Computed values

[hybrid DFT (HSE06)] strontium metaplumbate (R-3): calculated electronic band gap = 2.75 eV; vs measured: SrPbO3 (Pnma): band gap 1.76 eV (optical)
[DFT (r2SCAN)] CaY4N4 (I4/m): volume = 16.8 Å³ per atom
[DFT (r2SCAN)] lead metastannate (R-3): G = 21 GPa, Young's modulus = 53 GPa
[DFT (PBEsol)] V3IrAl2 (P6/mmm): volume = 13.8 Å³ per atom